Calculated properties

compound & space group & case & method & remark & result & experimental value \\
\hline
ThCr2Si2-type PrCo2Si2 & I4/mmm & - & GGA-PBE & - & magnetic moment 0.38 Bohr magnetons per atom & - \\
Ni4Zn3Si3 & Pm & - & GGA-PBEsol & - & Zn-site bond length averaged over the 11 nearest neighbours 2.612 Å & - \\
calcite lutetium orthoborate & - & - & HSE06@PBE & - & calculated VBM–CBM gap 6.87 eV & - \\
Hf2Zr3Se10 & R-3m & - & r2SCAN meta-GGA & - & volume 22.3 Å³ per atom & - \\
GeSb$_2$S$_4$ & - & 2D form, constrained to the GeSb$_2$Se$_4$ lattice & r2SCAN meta-GGA & doubtful & work function Φ 5.37 eV & - \\
beta-tritin tetranitride & P6$_3$/m & - & GGA-PBE & - & second-order elastic constant C$_{44}$ 33.44 GPa & - \\
LuSi$_2$NbO$_8$ & I$\bar{4}$m2 & - & MACE-MPA-0+D3(BJ) (machine-learned potential) & - & G$_H$ 93.98 GPa; E$_{Hill}$ 245.5 GPa; second-order elastic constant C$_{11}$ 388.6 GPa; second-order elastic constant C$_{12}$ 69.97 GPa; second-order elastic constant C$_{13}$ 135.9 GPa; second-order elastic constant C$_{33}$ 459.0 GPa & - \\
Ni (nickel) & Im$\bar{3}$m & - & RPBE & - & average DOS within approximately ±0.2 eV of the Fermi level 1.623 states/eV per atom; average Fermi velocity 2.703 10⁵ m/s; spin polarisation in the vicinity of the Fermi level -70.27 %; largest local spin magnetic moment μ$_{spin}$ 0.609 μB & Ni (Fm-3m): ordered moment 0.62 μB (for Ni, neutron scattering) \\
SnSSe & Cm & - & GLLB-SC & doubtful: the k-points may have missed a band edge, or a crossing of bands & calculated VBM–CBM gap 1.42 eV & SnSSe (alloy, P-3m1): band gap 1.59 eV (nanostructure, diffuse reflectance) \\
rock-salt carborundum & - & ε_[111] = +3.6%, uniaxial & PET-OMat-S (machine-learned potential) & - & total energy per atom referenced to zero strain 23.70 meV atom⁻¹; uniaxial normal stress (compression negative) 23.10 GPa & - \\
Ti$_2$VNbSi$_4$ & Pmmm & - & PET-MAD-S 1.6 (machine-learned potential) & - & wavenumber of the lowest-lying optical phonon at the Brillouin zone centre (negative if imaginary) -55.08 cm⁻¹ & - \\
AuBr (aurous bromide) & - & 2D form & HSE06 hybrid DFT & - & calculated min. direct gap 3.188 eV & - \\
HfO$_2$ (hafnium dioxide) & P4$_2$/nmc & - & r2SCAN meta-GGA & doubtful: it includes the strain energy of another functional's geometry & formation enthalpy -3.88 eV/atom & HfO2 (P21/c): formation enthalpy -1145 kJ/mol (298 K, Barin thermochemical tables) \\
zinc-blende gallium mononitride & F$\bar{4}$3m & ε_[111] = -1.5%, uniaxial & GFN1-xTB (tight binding) & - & volume 12.8 Å³ per atom & unstrained GaN (P63mc): volume 11.52 Å³/atom (diffraction) \\
WTiO$_5$ & I4mm & at a pressure of 20 GPa & PET-OMat-S (machine-learned potential) & - & volume 15.0 Å³ per atom & - \\
Sr$_4$Cl$_5$F$_3$ & P$\bar{4}$3m & - & r2SCAN meta-GGA & doubtful & directionally averaged hole effective mass (harmonic mean) 1.258 m_0 & - \\
TlCuSe$_2$ & I$\bar{4}$2d & -0.75% biaxial strain parallel to (001) & GGA-PBEsol & - & volume 25.0 Å³ per atom & unstrained TlCuSe2 (I-42d): volume 24.81 Å³/atom (diffraction) \\
ordered Hf$_{0.5}$Zr$_{0.5}$O$_2$ & I4$_1$/a & - & SevenNet-l3i5 (machine-learned potential) & - & volume 11.5 Å³ per atom & - \\
WZrCs$_2$Cl$_6$ & P$\bar{3}$m1 & - & PET-MAD-S 1.6 (machine-learned potential) & - & bulk elastic modulus 24 GPa & - \\
SnGe & P2/c & - & PBEsol+SOC & - & average DOS within approximately ±0.2 eV of the Fermi level 0.467 states/eV per atom & - \\
V$_2$MnBa$_3$O$_9$ & P6$_3$/mmc & - & r2SCAN meta-GGA & - & calculated lowest unoccupied minus highest occupied band energy on the Brillouin-zone sampling grid (can exceed the band gap, 0 if smaller than 0.1 eV) 0.98 eV & - \\
Hf4CN3 & Cmmm & - & DFT-LDA & - & average DOS within approximately ±0.2 eV of the Fermi level 0.247 states/eV per atom & - \\
HfWTa$_3$C$_5$ & Imm2 & - & PET-MAD-S 1.6 (machine-learned potential) & - & formation enthalpy -0.63 eV/atom & - \\
ordered SnReS$_{3.5}$Se$_{0.5}$ & P3m1 & - & PBE+D3(BJ) & - & average DOS within approximately ±0.4 eV of the Fermi level 0.349 states/eV per atom & - \\
PdLiKBr$_4$ & Pmmm & - & DFT-LDA & without LO-TO splitting & maximum zone-center phonon frequency (no LO-TO splitting) 274 cm⁻¹ & - \\
Pd$_6$GeSi$_2$ & P$\bar{6}$ & - & PET-OMAD-S (machine-learned potential) & - & formation enthalpy -0.72 eV/atom & - \\
FeMn$_3$F$_{10}$ & P2$_1$/c & - & r2SCAN meta-GGA & - & magnetic moment 1.36 Bohr magnetons per atom & - \\
HgGaAlTe4 & I-4 & - & PET-OMAD-S (machine-learned potential) & - & bulk elastic modulus 28 GPa & - \\
ordered MoS$_{0.5}$Se$_{1.5}$ & - & 2D form, +4% uniaxial strain along the shortest lattice vector & SevenNet-0 (machine-learned potential) & - & total energy per atom referenced to zero strain 10.07 meV atom⁻¹; in-plane uniaxial stress (+ tensile, − compressive) 2.568 N/m & - \\
RbMoIn2F6 & Fm-3m & - & PBE0@PBE & - & magnetic moment 0.30 Bohr magnetons per atom & - \\
Al$_2$Ti & Cmmm & ε_[010] = +1%, uniaxial & GGA-PBE & - & cell length a 3.927 Å; unit-cell parameter b 12.28 Å; c-axis lattice parameter 3.996 Å; density 3.512 g/cm^3; nearest-neighbor distance averaged over all atoms 2.740 Å; shortest Ti–neighbor distance in the first coordination shell 2.741 Å & Al2Ti (Cmmm): a = 3.959, b = 12.094 Å (diffraction, on the paper's own axes); unstrained Al2Ti (I41/amd): density 3.512 g/cm³ (X-ray density) \\
monoclinic Cr$_3$Se$_4$ & - & ε_[010] = +2%, uniaxial & GGA-PBEsol & - & average DOS within approximately ±0.2 eV of the Fermi level 0.344 states/eV per atom; spin polarisation in the vicinity of the Fermi level 80.99 %; largest local spin magnetic moment μ$_{spin}$ 3.244 μB & unstrained Cr3Se4 (C2/m): ordered moment 4 μB (for Cr, 4.2 K, Cr I site) \\